Calculated properties

Q: What does PBE give for NiSi (space group Cmmm)?
A: The enthalpy of formation is -0.24 eV per atom.
Experimentally, NiSi (Pnma) has a formation enthalpy of -86.3 kJ/mol.

Q: What does PBEsol give for MoNiSi2 (space group P21)?
A: The enthalpy of formation is -0.45 eV per atom.

Q: What does MACE-MPA-0 (machine-learned potential) give for ScGe2InTe5 (space group P3m1) (remark: doubtful: it includes the strain energy of another functional's geometry)?
A: The enthalpy of formation is -0.45 eV per atom.

Task: estimate the PET-OMat-S (machine-learned potential) result for GaVC2 (space group R3m).
Answer: enthalpy of formation 0.41 eV per atom

Task: estimate the r2SCAN+SOC result for LaIr5 (space group P6/mmm).
Answer: enthalpy of formation -0.33 eV per atom

Q: What does PBE give for Ba2BiTaO6 (space group P21/c) (remark: doubtful: it includes the strain energy of another functional's geometry)?
A: The enthalpy of formation is -2.39 eV per atom.

Q: What does PBE give for Sr2ZnReO6 (space group Fm-3m)?
A: The enthalpy of formation is -2.13 eV per atom.

Q: What does r2SCAN+rVV10 give for Pt2Si (space group Pnma) (remark: doubtful: it includes the strain energy of another functional's geometry)?
A: The enthalpy of formation is -0.65 eV per atom.
When Pt2Si (I4/mmm) is measured, the formation enthalpy is -213 kJ/mol (298 K).

Q: What does PBE give for NbWMo2S8 (space group P3m1) (remark: doubtful: it includes the strain energy of another functional's geometry)?
A: The enthalpy of formation is -0.89 eV per atom.

Q: What does PBE give for CoNiGeSi (space group Pm)?
A: The enthalpy of formation is -0.33 eV per atom.

Q: What does PBE give for Ho2Fe17C3 (space group R-3m)?
A: The enthalpy of formation is -0.09 eV per atom.

Task: estimate the PBE result for AgCuIn2S4 (space group I-4).
Answer: enthalpy of formation -0.46 eV per atom

Task: estimate the r²SCAN result for SnGeSb2Te5 (space group P1) (P1 order with 44% unlike pairs) (remark: doubtful: it includes the strain energy of another functional's geometry).
Answer: enthalpy of formation -0.09 eV per atom

Q: What does PBE give for BiNbTe4 (space group P-6m2) (remark: doubtful: it includes the strain energy of another functional's geometry)?
A: The enthalpy of formation is -0.08 eV per atom.

Q: What does r2SCAN+D3(BJ) give for Al4N3P (space group P-6m2) (remark: doubtful)?
A: The enthalpy of formation is -0.26 eV per atom.

Q: What does LDA give for VWSi4 (space group C2/m)?
A: The enthalpy of formation is -0.49 eV per atom.

Q: What does revTPSS give for 2H-SiC (space group P63mc)?
A: The enthalpy of formation is -0.37 eV per atom.
In the lab, SiC (phase not stated) shows a formation enthalpy of -0.338 eV/atom (298 K).

Q: What does PBEsol give for Al2PAs (space group R3m)?
A: The enthalpy of formation is -0.49 eV per atom.

Task: estimate the r²SCAN result for Cd3Mg3S5Se (space group P3m1).
Answer: enthalpy of formation -1.19 eV per atom

Q: What does PBEsol give for Au4NI (space group I-4m2)?
A: The enthalpy of formation is 0.53 eV per atom.

Q: What does PBEsol+D3(BJ) give for AlGaPAs (space group Cm) (remark: doubtful: it includes the strain energy of another functional's geometry)?
A: The enthalpy of formation is -0.36 eV per atom.

Task: estimate the r²SCAN result for HgMgSe2 (space group R3m).
Answer: enthalpy of formation -0.84 eV per atom

Q: What does LDA give for β-Sn3N4 (space group P63/m) (remark: doubtful: it includes the strain energy of another functional's geometry)?
A: The enthalpy of formation is 0.01 eV per atom.

Q: What does PBEsol give for Al2InGaO6 (space group P-3m1)?
A: The enthalpy of formation is -2.42 eV per atom.

Q: What does revPBE give for TaIrSi2 (space group Pmn21) (remark: doubtful: it includes the strain energy of another functional's geometry)?
A: The enthalpy of formation is -0.37 eV per atom.

Task: estimate the MACE-MPA-0 (machine-learned potential) result for Ag6Al5GaO12 (space group P-31m).
Answer: enthalpy of formation -1.97 eV per atom

Task: estimate the PET-OMat-S (machine-learned potential) result for Ag3Cu3SnGe (space group Pmm2).
Answer: enthalpy of formation 0.08 eV per atom

Q: What does PBEsol give for CuO (space group P42/mmc)?
A: The enthalpy of formation is -0.65 eV per atom.
Measurements on CuO (monoclinic, C2/c) find a formation enthalpy of -155.2 kJ/mol (298 K).

Q: What does MACE-MPA-0 (machine-learned potential) give for Mo3Al5 (space group Pmmm) (remark: doubtful: it relaxed to a cell whose proportions differ from the given one's by over 8%)?
A: The enthalpy of formation is -0.14 eV per atom.

Task: estimate the LDA result for CoNi3Ge2Si2 (space group P4mm) (remark: doubtful: it includes the strain energy of another functional's geometry).
Answer: enthalpy of formation -0.31 eV per atom

Q: What does vdW-DF-cx give for WMoN2 (space group P63/mmc) (remark: doubtful: it includes the strain energy of another functional's geometry)?
A: The enthalpy of formation is -0.77 eV per atom.

Q: What does PBE give for Co6CuSn4 (space group R-3m)?
A: The enthalpy of formation is 0.14 eV per atom.